Relaxed structures from a DFT study of interstitial Zn in LaAlO3 (R-3c)

They can include metastable forms and reference structures, such as a clean host or a free molecule. Learned potentials proposed many of the starting structures, and made any amorphous part.

A periodic cell (Al40La40O120Zn, charge -1, atomic moments summing to 0.8 μB), relaxed in r2SCAN:
201
Lattice="-2.6844 -4.6495 13.1107 8.0532 7.7492 8.7405 -13.4219 1.5498 4.3702" pbc="T T T"
O 1.428 2.389 3.192
La -5.366 -0.003 3.285
La -0.006 -0.003 3.298
O -1.246 2.178 3.293
O -2.725 -0.053 3.39
Al -2.685 1.548 4.371
Al -13.356 1.587 4.414
Al -8.057 1.555 4.375
O 1.235 0.924 5.449
O -2.611 3.144 5.381
La -0.006 3.104 5.444
O 2.715 3.154 5.354
La -2.675 -1.543 5.467
O -6.817 0.708 5.54
O -9.489 0.93 5.464
O -4.128 0.933 5.457
La -5.376 3.101 5.46
O -1.44 0.715 5.552
Al 2.662 4.64 6.53
Al -10.739 0.008 6.572
Al -5.377 0.005 6.559
Al 0 0.003 6.567
O 4.087 3.687 7.443
O -1.28 3.913 7.548
O -9.31 -0.7 7.589
O -3.936 -0.692 7.587
La -2.702 1.542 7.639
O -3.943 3.722 7.649
O -6.615 3.944 7.573
O -6.629 -0.919 7.658
O -1.257 -0.932 7.661
O -10.821 1.509 7.731
O -5.472 1.509 7.707
O -0.112 1.5 7.701
La -8.057 1.551 7.651
O -9.304 3.72 7.657
O 1.384 3.749 7.668
Al -8.067 -1.542 8.745
Al -2.696 -1.54 8.744
Al -10.748 3.105 8.742
Al -5.375 3.097 8.737
Al -0.076 3.067 8.699
Zn 4.027 5.424 8.739
O -4.136 -2.138 9.825
O -13.306 0.034 9.807
La -10.743 0.02 9.847
La -5.385 0.026 9.832
O -2.594 0.038 9.776
La -0.016 -0.008 9.835
O -7.972 0.06 9.767
O -1.473 2.444 9.793
O -6.81 2.468 9.817
La -2.686 4.649 9.826
La -8.064 4.655 9.83
O -5.264 4.66 9.778
O -0.092 4.689 9.782
O 6.658 7.103 9.815
O -1.445 -2.385 9.908
O -4.136 2.244 9.901
O 1.203 2.204 9.904
O -9.497 2.288 9.927
O -1.428 6.958 9.893
O 1.252 7.082 9.851
O 3.954 7.161 10.041
La 2.224 4.383 10.2
Al -5.389 -3.019 10.907
Al -2.698 1.543 10.917
Al -8.054 1.552 10.931
Al -5.307 6.149 10.901
Al 5.38 6.211 10.954
Al -0.073 6.252 10.953
O -6.607 0.832 11.945
O -1.249 0.839 11.945
O -3.898 -3.748 11.951
La -13.417 -1.548 12.01
La -8.067 -1.547 12.024
La -2.678 -1.534 12.021
O -9.309 0.623 12.025
O -3.931 0.63 12.027
O 1.442 0.592 12.029
O -11.995 0.856 11.966
La -10.727 3.127 12.027
La -5.38 3.092 12.028
O -6.632 5.318 12.002
O -1.312 5.335 12.033
O 4.065 5.295 12.024
O -3.951 5.443 11.961
La -2.693 7.752 12.027
O -10.876 -1.569 12.067
O -5.476 -1.574 12.073
O -0.102 -1.584 12.078
O -8.094 3.01 12.109
O -2.762 3.055 12.072
La -0.086 3.082 12.073
O 1.325 5.517 12.091
O -5.286 7.712 12.072
O -0.115 7.741 12.075
O 2.577 3.008 12.154
Al -10.752 0.008 13.114
Al -5.366 -0.006 13.11
Al 0 -0.006 13.11
Al -8.043 4.617 13.114
Al -2.699 4.656 13.119
Al 2.687 4.663 13.192
O -8.023 -3.009 14.115
O -10.643 1.578 14.15
O 0.103 1.596 14.135
La -10.738 -3.091 14.197
La -5.391 -3.124 14.196
O -2.582 -3.048 14.153
O -12.187 -0.627 14.197
O -6.809 -0.62 14.197
O -1.439 -0.613 14.194
La -8.052 1.55 14.199
La -2.701 1.55 14.214
La 2.677 1.543 14.199
O -5.242 1.57 14.159
O -6.774 3.743 14.227
O -9.489 3.986 14.226
O -4.099 4.006 14.211
La -5.366 6.208 14.214
O -2.602 6.247 14.162
La -0.016 6.206 14.216
O 2.795 6.248 14.175
O -4.124 -0.855 14.258
O -9.51 -0.83 14.278
O -1.415 3.822 14.25
O 3.96 3.828 14.262
O 1.278 4.027 14.265
O -7.784 6.118 14.315
O -4.099 8.487 14.305
Al -2.695 -1.55 15.287
Al -13.419 -1.539 15.308
Al -8.064 -1.55 15.292
Al -10.728 3.024 15.317
Al -5.37 3.094 15.296
Al -0.005 3.103 15.311
O -6.62 -2.286 16.297
O -11.981 -2.241 16.323
O -9.301 2.365 16.332
O -3.945 2.419 16.349
O 1.398 2.374 16.332
O -9.306 -2.465 16.407
O -14.644 -2.441 16.431
La -10.732 -0.022 16.392
La -5.377 -0.018 16.378
O -2.814 -0.031 16.416
La -0.019 -0.005 16.39
O -6.619 2.163 16.389
O -1.278 2.179 16.366
O -5.498 4.621 16.43
La -8.061 4.661 16.366
La -2.686 4.653 16.401
La 2.681 4.659 16.396
O -3.941 6.831 16.406
O -6.624 7.085 16.396
O -8.145 -0.057 16.456
O -0.125 4.614 16.455
O 5.256 4.606 16.46
Al 2.671 1.538 17.401
Al -8.05 1.544 17.479
Al -2.692 1.55 17.474
Al -5.372 6.202 17.491
O 2.781 3.195 18.44
O -10.646 -1.506 18.517
O -7.939 3.137 18.509
O -2.565 3.131 18.534
La -13.415 -1.538 18.585
O -12.182 0.696 18.638
O -6.808 0.702 18.634
O -1.44 0.667 18.569
O -9.489 0.921 18.565
O -4.123 0.922 18.558
O 1.294 0.906 18.571
La -5.379 3.101 18.564
La -0.002 3.09 18.598
O -4.118 5.332 18.614
O 1.237 5.387 18.632
O -6.786 5.57 18.597
O -1.445 5.588 18.576
Al -10.741 -0.002 19.664
Al -5.377 -0.005 19.651
Al -8.059 4.648 19.654
Al -2.694 4.658 19.669
La 3.136 1.822 20.392
La -8.047 1.545 20.747
La -2.697 1.544 20.749
O -0.28 1.632 20.65
O -9.342 3.725 20.699
O 1.425 3.765 20.738
O -6.65 3.928 20.714
O -1.29 4.007 20.737
O -10.859 1.503 20.79
O -5.462 1.504 20.802
O -3.965 3.743 20.752
Al -5.365 3.095 21.846
Al -0.02 3.132 21.85
O -9.389 2.234 22.872
O -6.751 2.417 22.932
La -7.978 4.67 22.891
O -5.302 4.698 22.892

A periodic cell (Al40La40O120Zn, charge +1, atomic moments summing to 0.8 μB), relaxed in r2SCAN:
201
Lattice="-2.6844 -4.6495 13.1107 8.0532 7.7492 8.7405 -13.4219 1.5498 4.3702" pbc="T T T"
O 1.465 2.349 3.157
La -5.364 0.008 3.293
La 0.021 0.01 3.307
O -1.224 2.212 3.334
O -2.698 -0.035 3.378
Al -8.036 1.564 4.372
Al -2.679 1.554 4.381
O -9.472 0.881 5.403
O -4.127 0.891 5.423
O 1.246 0.888 5.413
O -2.681 3.151 5.395
O 2.681 3.158 5.406
La -2.678 -1.543 5.499
La -5.361 3.106 5.464
La -0.003 3.097 5.458
O -12.119 0.834 5.616
O -6.801 0.792 5.588
O -1.442 0.767 5.594
Al 2.658 4.63 6.549
Al -10.706 0.041 6.562
Al -5.366 0.017 6.561
Al 0.005 0.011 6.569
O -3.927 -0.769 7.538
O -6.588 3.885 7.514
O -1.214 3.902 7.513
O 4.177 3.916 7.552
O -1.235 -0.868 7.718
O -6.61 -0.843 7.702
O -10.688 1.518 7.741
O -5.346 1.509 7.729
O 0.012 1.514 7.714
La -8.038 1.582 7.651
La -2.681 1.552 7.654
O -9.271 3.796 7.723
O -3.896 3.768 7.715
O 1.472 3.771 7.717
O 2.615 6.179 7.687
La 5.938 5.878 8.098
Al -8.05 -1.48 8.719
Al -5.356 3.105 8.743
Al 0.013 3.104 8.735
Al -2.681 -1.544 8.755
Al -10.721 3.117 8.753
O -4.119 -2.225 9.793
La -10.74 0.032 9.844
La -5.358 0.015 9.828
La 0.011 0.003 9.829
O -13.412 0.054 9.803
O -8.098 0.073 9.759
O -2.705 0.056 9.764
O -6.814 2.438 9.775
O -1.444 2.434 9.763
La -2.65 4.643 9.809
O -5.378 4.697 9.754
O 0.002 4.7 9.762
La 2.709 4.651 9.831
O 1.251 7.078 9.773
O -6.827 -2.283 9.939
La -8.04 4.665 9.85
O 3.978 6.936 9.933
O 6.723 7.104 9.936
O -1.44 -2.32 9.968
O -9.498 2.342 9.98
O -4.127 2.324 9.969
O 1.237 2.31 9.959
O -1.429 6.972 9.951
Al -5.354 -3.056 10.925
Al -8.05 1.557 10.928
Al -2.672 1.552 10.921
Al -5.276 6.16 10.889
Al 0.022 6.204 10.922
Al 5.371 6.203 11.048
O -11.966 0.813 11.913
O -6.596 0.767 11.88
O -1.222 0.769 11.87
O -3.865 5.397 11.851
O 1.475 5.446 11.877
La -13.438 -1.541 12.042
La -8.052 -1.545 12.022
La -2.668 -1.531 12.023
La -10.739 3.089 12.027
La -5.348 3.071 12.026
La 0.011 3.104 11.994
La -2.643 7.758 12.02
O -10.737 -1.569 12.067
O -5.324 -1.598 12.089
O -9.284 0.681 12.087
O -3.909 0.68 12.085
O 1.465 0.69 12.091
O -8.022 3.041 12.088
O -2.635 3.041 12.088
O 2.72 3.068 12.069
O -6.529 5.269 12.126
O -1.206 5.335 12.082
O 4.134 5.349 12.134
O -5.175 7.696 12.113
O 0.038 7.713 12.081
Al -10.738 0.004 13.116
Al -5.362 -0.01 13.111
Al 0.008 0.013 13.105
Al -2.66 4.645 13.083
Al 2.686 4.66 13.113
Al -8.055 4.554 13.154
O -2.673 -3.013 14.126
O -12.186 -0.68 14.138
O -6.821 -0.692 14.13
O -1.445 -0.652 14.143
O -5.384 1.575 14.142
O -0.031 1.617 14.108
O -9.52 3.941 14.124
O -4.131 3.966 14.135
O 1.225 3.993 14.109
O -2.711 6.255 14.136
La -10.736 -3.09 14.207
O -8.064 -3.07 14.163
La -5.348 -3.104 14.211
La -8.055 1.522 14.213
O -10.749 1.579 14.162
La -2.686 1.556 14.189
La 2.692 1.557 14.184
La 0.012 6.223 14.19
O 2.659 6.257 14.152
O -9.502 -0.803 14.322
O -4.137 -0.791 14.332
O -6.832 3.793 14.35
O -1.457 3.888 14.321
O 3.91 3.864 14.346
O -8.049 6.128 14.319
La -5.266 6.167 14.313
Al 0.006 3.112 15.23
Al -8.049 -1.557 15.3
Al -13.409 -1.538 15.303
Al -2.679 -1.542 15.294
Al -10.73 3.097 15.299
Al -5.382 3.069 15.301
O -3.924 2.341 16.248
O 1.452 2.349 16.212
O -11.954 -2.312 16.261
O -6.591 -2.307 16.267
O -9.273 2.343 16.268
La -2.751 4.689 16.322
O -1.237 6.997 16.252
La -10.729 0.005 16.39
O -8.035 -0.039 16.442
La -5.38 -0.013 16.384
O -2.683 -0.045 16.445
La -0.013 0.006 16.372
O -1.269 2.247 16.412
La -8.051 4.644 16.416
O -5.353 4.621 16.442
O 0.002 4.644 16.403
La 2.681 4.673 16.378
O -3.924 6.898 16.45
O -6.606 7.006 16.351
O -14.629 -2.388 16.459
O -9.275 -2.413 16.46
O -13.375 -0.036 16.464
O -6.588 2.218 16.483
O 5.381 4.608 16.473
Al 2.701 1.554 17.441
Al -16.006 -3.037 17.521
Al -8.052 1.548 17.489
Al -2.737 1.527 17.462
Al -5.379 6.216 17.524
La -0.335 3.313 18.334
O 1.157 0.883 18.412
O 2.634 3.206 18.443
O -10.756 -1.486 18.511
O -9.509 0.883 18.506
O -4.167 0.892 18.494
O -8.066 3.141 18.532
O -2.737 3.167 18.484
O -6.82 5.52 18.538
O -1.467 5.519 18.475
La -13.386 -1.526 18.582
La -5.389 3.104 18.582
O -12.184 0.796 18.717
O -6.836 0.75 18.712
O -1.496 0.763 18.688
O -4.148 5.424 18.7
Al -10.726 0.017 19.672
Al -5.367 0.003 19.662
Al -8.055 4.653 19.686
Al -2.737 4.687 19.687
Zn 1.515 2.225 19.779
O -6.605 3.89 20.648
O -1.274 3.916 20.632
O 4.132 3.827 20.665
O -10.695 1.51 20.838
O -5.349 1.511 20.815
La -8.045 1.554 20.754
La -2.696 1.558 20.761
O -9.277 3.781 20.841
O -3.935 3.79 20.819
O 1.388 3.885 20.817
Al -5.365 3.105 21.853
Al -0.021 3.119 21.875
O -6.799 2.417 22.867
O -5.387 4.696 22.893
La -8.045 4.645 22.961
O -9.485 2.329 23.114

A periodic cell (Al16La16O48Zn, charge +2), relaxed in r2SCAN with forces of up to 0.20 eV/Å left:
81
Lattice="-5.3688 3.0997 8.7405 -5.3688 -3.0997 -8.7405 0 -6.1993 8.7405" pbc="T T T"
La -5.341 -3.218 -5.509
O -6.676 -2.504 -3.388
O -5.184 -4.705 -3.217
O -3.978 -2.333 -3.207
Al -5.368 -3.177 -2.134
La -5.361 -6.212 -1.062
O -6.738 -3.971 -1.148
La -8.041 -1.551 -1.063
O -5.534 -1.557 -1.118
La -2.68 -1.561 -1.059
O -4.054 -3.784 -0.965
Al -5.364 -9.289 0.005
Al -7.999 -4.623 0.056
Al -2.741 -4.626 0.055
Al -5.362 -0.036 0.064
O -6.707 -5.539 1.039
O -9.38 -0.878 1.043
O -4.016 -0.88 1.032
O -5.188 -7.759 1.092
O -7.84 -3.103 1.146
La -5.354 -3.106 1.132
O -2.544 -3.097 1.149
O -4.029 -5.337 1.194
O -6.681 -0.7 1.192
O -1.322 -0.703 1.197
Al -5.366 -6.212 2.149
Al -8.02 -1.563 2.214
Al -2.708 -1.557 2.219
O -6.701 -7.132 3.198
O -9.405 -2.418 3.234
O -4.043 -2.423 3.245
O -3.992 -6.954 3.312
La -8.036 -4.66 3.321
O -5.532 -4.695 3.313
La -2.685 -4.668 3.3
O -8.182 -0.026 3.288
La -5.369 -0.016 3.303
O -2.884 -0.016 3.287
O -6.712 -2.246 3.402
O -1.346 -2.24 3.389
Al -10.73 -3.129 4.426
Al -5.363 -3.087 4.372
Al -7.985 1.507 4.38
Al -2.726 1.504 4.375
La -5.386 -6.697 5.162
O -9.365 -3.994 5.408
O -3.996 -3.978 5.402
O -6.672 0.664 5.4
O -7.834 -6.241 5.489
O -2.526 -6.236 5.491
La -8.044 -1.56 5.493
La -2.685 -1.569 5.493
O -6.709 -3.783 5.56
O -1.329 -3.798 5.581
O -5.192 -1.564 5.553
O -3.988 0.849 5.578
Al -8.089 -4.658 6.587
Zn -5.361 -4.664 6.591
Al -2.634 -4.66 6.585
Al -5.357 0.059 6.567
O -9.397 -5.516 7.591
O -4.01 -5.541 7.618
O -6.749 -0.784 7.641
O -5.54 1.586 7.649
O -8.199 -3.081 7.682
O -2.891 -3.077 7.685
O -6.731 -5.344 7.775
O -1.359 -5.323 7.763
O -4.048 -0.615 7.82
La -5.341 -2.613 8.009
La -8.046 -4.652 9.871
La -2.687 -4.661 9.851
O -5.191 -4.626 9.86
O -6.736 -2.369 9.861
La -5.384 0.097 9.941
O -4.023 -2.188 9.976
Al -5.36 -3.109 11.022
O -6.698 -3.983 11.978
O -4.018 -3.779 12.133
O -5.539 -1.561 12.081
La -5.362 -3.105 14.235

A periodic cell (Al40La40O120Zn, charge +2), relaxed in r2SCAN:
201
Lattice="-2.6844 -4.6495 13.1107 8.0532 7.7492 8.7405 -13.4219 1.5498 4.3702" pbc="T T T"
La -5.369 0.007 3.268
O -2.856 -0.005 3.281
La -0.007 -0.005 3.281
O -1.291 2.198 3.252
O 1.392 2.455 3.309
Al -8.055 1.526 4.377
Al -2.677 1.547 4.376
O -6.751 0.642 5.417
O -1.393 0.643 5.433
La -2.678 -1.542 5.462
O -9.443 0.875 5.493
O -4.062 0.9 5.5
O 1.29 0.902 5.49
O -7.893 3.058 5.48
La -5.359 3.103 5.453
O -2.508 3.096 5.47
La 0.006 3.105 5.46
O 2.855 3.104 5.461
Al -5.369 0.071 6.536
Al -0.007 0.005 6.55
Al 2.685 4.652 6.553
O -1.298 -0.892 7.616
O -10.914 1.552 7.642
O -5.529 1.591 7.632
O -0.173 1.555 7.645
O -9.361 3.749 7.612
O -3.981 3.775 7.619
O 1.39 3.754 7.614
O -6.711 -0.779 7.658
O -9.373 -0.64 7.694
O -4.005 -0.615 7.729
La -8.065 1.546 7.659
La -2.677 1.58 7.652
O -6.672 4.006 7.695
O -1.297 4.005 7.685
O 4.073 4.006 7.68
La 5.366 6.194 7.671
Al -10.745 3.102 8.736
Al -5.368 3.122 8.736
Al 0.001 3.106 8.737
Al -8.121 -1.51 8.774
Al -2.629 -1.513 8.766
O -1.394 -2.454 9.803
O -13.264 -0.003 9.835
La -10.759 0.013 9.837
O -2.49 0.021 9.837
La 0.01 -0.001 9.817
O -9.45 2.211 9.802
O -4.067 2.22 9.808
O 1.292 2.193 9.788
La -8.053 4.642 9.845
O 0.181 4.65 9.837
O -5.205 4.658 9.833
La -2.682 4.658 9.835
La 2.687 4.655 9.813
O -1.389 6.847 9.802
O 3.98 6.842 9.802
O -4.071 -2.136 9.922
O -7.916 0.021 9.854
La -5.388 0.149 9.937
O -6.75 2.44 9.867
O -1.384 2.467 9.872
O 1.299 7.095 9.869
O 6.662 7.094 9.868
Al -8.074 1.561 10.933
Al -2.668 1.562 10.932
Al -5.37 6.203 10.925
Al 0 6.194 10.929
Al 5.368 6.196 10.93
Al -5.373 -3.098 11.006
O 1.386 0.586 11.93
La -13.412 -1.551 12.017
La -2.695 -1.551 12.036
O -0.195 -1.572 12.015
O -10.914 -1.55 12.017
La -8.064 -1.541 12.035
O -9.349 0.65 11.992
O -3.977 0.653 11.99
O -12.041 0.896 12.037
O -6.656 0.91 12.05
O -1.292 0.903 12.049
La -10.748 3.103 11.992
O -8.226 3.106 12.01
La -5.364 3.135 12.039
O -2.848 3.1 12.028
La -0.004 3.099 12.008
O 2.516 3.061 12.016
O -6.669 5.303 11.983
O -1.289 5.294 11.992
O 4.066 5.299 11.985
O -5.55 7.748 12.015
La -2.688 7.739 12.016
O -0.166 7.74 12.019
O -3.977 -3.744 12.064
O -5.535 -1.547 12.053
O -3.98 5.55 12.051
O 1.387 5.542 12.062
Al -10.742 0.001 13.09
Al -5.366 -0.002 13.133
Al -0.056 -0.038 13.086
Al -8.055 4.649 13.106
Al -2.681 4.65 13.114
Al 2.688 4.674 13.07
Al -5.37 9.292 13.115
O 4.025 3.755 14.123
O -7.881 -3.107 14.213
La -5.36 -3.104 14.231
O -2.512 -3.106 14.208
O -9.451 -0.911 14.173
O -4.066 -0.897 14.185
O -12.131 -0.654 14.233
O -6.759 -0.65 14.23
O -1.387 -0.659 14.236
O -10.572 1.546 14.169
La -8.044 1.541 14.188
O -5.193 1.549 14.205
La -2.696 1.549 14.208
O 0.193 1.523 14.192
O -6.758 3.745 14.169
O -1.377 3.748 14.172
O -9.439 3.999 14.224
O -4.072 3.998 14.236
O 1.301 3.993 14.24
O -7.885 6.193 14.208
La -5.365 6.203 14.208
O -2.512 6.189 14.213
La -0.01 6.213 14.209
O 2.849 6.198 14.249
O -4.073 8.393 14.168
Al -10.734 3.096 15.216
Al -13.44 -1.563 15.291
Al -8.033 -1.562 15.29
Al -2.678 -1.556 15.302
Al -5.364 3.096 15.296
Al -0.051 3.099 15.303
Zn 2.685 3.097 15.297
Al -2.695 7.745 15.298
La -10.719 -0.149 16.284
O -6.651 2.194 16.349
O -14.723 -2.469 16.351
O -9.357 -2.441 16.356
O -12.04 -2.221 16.414
O -6.656 -2.212 16.42
O -8.192 -0.022 16.369
La -5.348 -0.013 16.386
O -2.843 0.002 16.389
La -0.006 -0.01 16.39
O -1.297 2.204 16.354
O -9.333 2.382 16.36
O -3.974 2.454 16.422
La -8.043 4.641 16.364
O -5.544 4.645 16.389
La -2.703 4.658 16.395
O -0.149 4.68 16.399
O 5.175 4.675 16.401
O -3.991 6.847 16.357
O -6.677 7.089 16.427
O 1.343 2.442 16.471
La 2.706 5.137 16.734
Al -7.987 1.508 17.45
Al 2.68 1.523 17.524
Al -2.679 1.551 17.483
Al -5.375 6.197 17.481
La -10.761 2.611 18.227
O -12.101 0.613 18.493
O -6.734 0.639 18.529
O -1.375 0.659 18.535
O -4.08 5.293 18.541
La -13.43 -1.58 18.57
O -9.396 0.777 18.565
O -4.062 0.902 18.607
O 1.303 0.899 18.609
O -7.904 3.068 18.563
La -5.351 3.089 18.569
O -2.51 3.103 18.575
La -0.012 3.107 18.6
O 2.852 3.137 18.577
O 1.279 5.367 18.603
O -6.756 5.544 18.609
O -1.403 5.554 18.614
Al -10.738 -0.071 19.687
Al -5.359 0.003 19.665
Al -8.003 4.648 19.66
Al -2.69 4.652 19.667
O -10.903 1.549 20.716
O -3.982 3.749 20.727
O 1.386 3.749 20.739
O -9.353 3.754 20.725
La -8.043 1.535 20.755
La -2.686 1.544 20.757
O -5.542 1.558 20.751
O -0.168 1.556 20.755
O -6.676 4 20.791
O -1.295 4.004 20.795
Al -5.373 3.098 21.849
Al 0.002 3.099 21.858
O -9.441 2.205 22.902
O -5.206 4.648 22.935
La -2.691 4.613 22.924
O -6.765 2.454 22.97
La -8.05 4.649 22.956

A periodic cell (Al16La16O48Zn, charge +2), relaxed in r2SCAN with forces of up to 0.16 eV/Å left:
81
Lattice="-5.3688 3.0997 8.7405 -5.3688 -3.0997 -8.7405 0 -6.1993 8.7405" pbc="T T T"
La -5.363 -3.635 -5.791
Zn -5.366 -1.585 -4.384
O -5.302 -4.596 -3.465
O -6.727 -2.315 -3.232
O -4.015 -2.229 -3.187
Al -5.366 -3.159 -2.16
O -6.693 -4.046 -1.201
O -4.026 -3.967 -1.162
La -5.364 -6.232 -1.095
La -8.039 -1.579 -1.106
La -2.677 -1.576 -1.101
O -5.433 -1.649 -0.973
Al -8.019 -4.682 -0.008
Al -2.712 -4.688 -0.014
Al -5.367 -0.036 0.061
O -7.94 -3.054 0.941
O -2.65 -3.056 0.931
O -5.291 -7.725 0.955
O -9.38 -0.819 1.045
O -6.704 -5.409 1.136
La -5.364 -3.146 1.078
O -4.046 -0.767 1.147
O -1.377 -0.736 1.082
O -4.035 -5.326 1.18
O -6.711 -0.676 1.187
Al -5.364 -6.211 2.137
Al -7.999 -1.622 2.153
Al -2.738 -1.622 2.152
O -9.4 -2.549 3.124
O -6.718 -7.144 3.161
O -4.003 -7.052 3.211
O -4.016 -2.514 3.184
O -1.334 -2.473 3.168
O -6.712 -2.423 3.235
La -8.041 -4.692 3.272
La -2.687 -4.701 3.265
La -5.365 -0.021 3.269
O -5.432 -4.777 3.443
O -8.158 -0.151 3.378
O -2.717 -0.154 3.385
Al -5.367 -3.07 4.344
Al -8.011 1.513 4.358
Al -2.722 1.514 4.361
O -7.942 -6.119 5.337
O -2.643 -6.119 5.339
O -5.292 -1.459 5.303
La -8.058 -1.582 5.445
O -9.389 -3.848 5.485
O -4.026 -3.802 5.547
O -1.344 -3.762 5.533
La -2.675 -1.572 5.456
O -6.724 0.79 5.484
O -4.017 0.881 5.537
O -6.698 -3.723 5.597
La -5.364 -5.739 5.769
Al -5.365 -0.022 6.517
Al -8.101 -4.65 6.565
Al -2.623 -4.648 6.567
O -9.387 -5.599 7.53
O -3.984 -5.534 7.638
O -1.317 -5.502 7.575
O -6.703 -0.945 7.55
O -4.02 -0.859 7.6
O -6.721 -5.456 7.672
La -5.355 -3.039 7.729
O -5.442 1.42 7.723
O -8.155 -3.22 7.783
O -2.713 -3.212 7.784
Al -5.363 3.064 8.657
O -5.295 -4.591 9.736
La -5.372 -0.131 9.73
La -8.056 -4.692 9.827
La -2.684 -4.697 9.818
O -6.712 -2.309 9.861
O -4.027 -2.229 9.909
Al -5.366 -3.148 10.942
O -6.715 -4.051 11.923
O -4.01 -3.967 11.974
O -5.435 -1.715 12.159
Al -5.364 -0.102 13.114
La -5.367 -3.154 14.194

A periodic cell (Al40La40O120Zn, charge +2), relaxed in r2SCAN:
201
Lattice="-2.6844 -4.6495 13.1107 8.0532 7.7492 8.7405 -13.4219 1.5498 4.3702" pbc="T T T"
O -1.295 2.152 3.234
O 1.367 2.274 3.201
La -5.364 -0.009 3.303
O -2.827 -0.049 3.34
La -0.006 -0.026 3.273
Al -8.037 1.539 4.366
Al -2.682 1.543 4.373
O -2.528 3.138 5.41
O 2.8 3.144 5.351
La -2.684 -1.549 5.463
O -6.763 0.679 5.473
O -1.4 0.697 5.478
O -9.443 0.91 5.503
O -4.084 0.929 5.501
O 1.283 0.918 5.501
La -5.346 3.094 5.461
La -0.01 3.081 5.461
Al -5.363 -0.001 6.557
Al -0.006 0 6.551
Al -2.679 4.65 6.555
Al 2.681 4.624 6.596
O -6.652 -0.92 7.605
O -1.286 -0.93 7.606
O -9.343 -0.73 7.62
O -3.97 -0.698 7.629
La -8.043 1.546 7.631
La -2.688 1.548 7.645
O -9.368 3.697 7.555
O -3.967 3.722 7.605
O 1.392 3.727 7.594
O -6.657 3.936 7.632
O 4.072 3.936 7.625
O -1.277 3.968 7.631
O -10.859 1.46 7.731
O -5.51 1.51 7.706
O -0.151 1.521 7.69
O 2.543 6.194 7.711
La 5.377 6.203 7.671
Al -8.046 -1.482 8.72
Al -2.688 -1.544 8.733
Al -5.366 3.103 8.74
Al -0.002 3.105 8.734
Al 8.036 7.735 8.73
Al -10.744 3.029 8.758
O -7.931 0.088 9.746
O -1.408 -2.415 9.832
O -13.281 0.038 9.77
La -10.748 0.001 9.846
La -5.362 0.026 9.835
O -2.541 0.048 9.767
La -0.005 0.007 9.805
O 1.287 2.247 9.833
La -2.689 4.648 9.827
La -8.054 4.65 9.829
O -5.231 4.703 9.759
O 0.158 4.69 9.779
O -1.398 6.892 9.842
O -6.736 -2.277 9.905
O -4.075 -2.154 9.872
O -9.447 2.278 9.857
O -4.083 2.262 9.855
O -6.761 2.496 9.881
O -1.398 2.49 9.869
La 2.689 4.646 9.854
O 3.968 6.899 9.866
O 1.281 7.135 9.893
O 6.644 7.119 9.864
Al -5.31 -3.059 10.946
Al 2.683 1.55 10.919
Al -8.052 1.573 10.917
Al -2.682 1.556 10.918
Al -5.372 6.197 10.921
Al 0.002 6.198 10.929
Al 5.367 6.192 10.93
O -3.962 -3.827 11.972
O -0.156 -1.596 12.034
La -13.445 -1.545 12.017
La -2.685 -1.549 12
O -9.348 0.639 11.975
O -3.96 0.63 11.983
O 1.403 0.613 11.955
O -6.659 0.831 11.991
O -1.284 0.85 11.982
O -12.027 0.869 12.004
La -10.736 3.092 12.029
La -5.366 3.109 12.014
La -0.004 3.102 11.994
O -6.668 5.271 11.961
O -1.289 5.27 11.972
O 4.083 5.259 11.979
O -3.977 5.48 11.995
O 1.398 5.502 12.014
La -2.689 7.707 11.994
O -10.911 -1.566 12.074
O -5.463 -1.584 12.11
La -8.03 -1.409 12.132
O -8.187 3.057 12.087
O -2.816 3.053 12.086
O 2.526 3.058 12.068
O -5.508 7.693 12.084
O -0.153 7.708 12.072
Al 0.003 -0.003 13.024
Al -10.754 0.009 13.112
Al -5.352 0.013 13.117
Al -2.683 4.645 13.109
Al 2.686 4.643 13.113
Al -8.054 4.653 13.108
O -2.591 -3.066 14.107
O -10.585 1.59 14.145
O -5.23 1.604 14.134
O 0.141 1.554 14.136
O -7.921 6.245 14.132
O -2.549 6.241 14.131
La -10.746 -3.091 14.22
O -7.898 -3.055 14.185
La -5.373 -3.1 14.218
O -9.449 -0.853 14.211
O -4.092 -0.823 14.246
O -1.409 -0.687 14.18
O -12.136 -0.619 14.24
O -6.774 -0.609 14.243
La -2.693 1.545 14.176
La 2.692 1.547 14.182
La -8.05 1.59 14.224
O -6.76 3.818 14.223
O -1.388 3.812 14.222
O 3.961 3.779 14.216
O -9.448 4.028 14.245
La -5.371 6.188 14.204
La -0.002 6.208 14.186
O 2.835 6.227 14.156
O -4.079 8.466 14.226
O -4.069 4.026 14.257
O 1.291 4.022 14.252
Al 0.003 3.124 15.25
Al -8.051 -1.551 15.319
Al -2.744 -1.592 15.272
Al -13.424 -1.55 15.27
Al -5.365 3.102 15.297
Al -2.685 7.725 15.301
La 0.021 -0.495 16.049
O -14.702 -2.492 16.345
O -9.34 -2.482 16.349
O -6.656 2.167 16.341
O -1.336 2.184 16.294
O -3.976 6.801 16.336
O -12.026 -2.248 16.378
O -6.646 -2.236 16.385
La -10.729 -0.01 16.369
O -8.197 -0.039 16.443
La -5.377 -0.002 16.389
O -9.339 2.406 16.376
O -3.972 2.381 16.37
O 1.392 2.376 16.362
La -2.683 4.647 16.389
O 5.211 4.61 16.437
La -8.049 4.65 16.392
La 2.69 4.664 16.384
O -6.654 7.036 16.363
O -2.787 -0.08 16.452
O -5.506 4.594 16.459
O -0.115 4.603 16.496
Al -8.05 1.547 17.479
Al -2.733 1.547 17.481
Zn 0 1.55 17.476
Al 2.734 1.551 17.477
Al -5.371 6.194 17.478
La -13.447 -1.693 18.457
O -10.564 -1.535 18.515
O -12.117 0.632 18.508
O -7.906 3.133 18.521
O -2.523 3.166 18.532
O 2.786 3.178 18.506
O -6.759 0.695 18.582
O -1.391 0.723 18.594
O -9.443 0.924 18.607
O -4.073 0.929 18.616
La -5.385 3.106 18.578
O -4.08 5.362 18.586
O -6.77 5.576 18.612
O 1.334 0.916 18.662
O -1.369 5.6 18.664
La -0.021 3.591 18.912
Al -10.676 -0.036 19.633
Al -8.059 4.648 19.663
Al -2.746 4.684 19.696
O -9.348 3.718 20.713
O -3.979 3.724 20.721
O -6.662 3.954 20.746
O -10.898 1.483 20.796
La -8.036 1.543 20.752
O -5.516 1.516 20.808
La -2.692 1.552 20.776
O 1.409 3.785 20.778
O -1.305 4.016 20.821
Al -5.372 3.102 21.85
Al -0.004 3.102 21.935
La -8.046 4.653 22.936
O -5.224 4.687 22.886
O -9.45 2.265 22.959
O -6.766 2.481 22.987
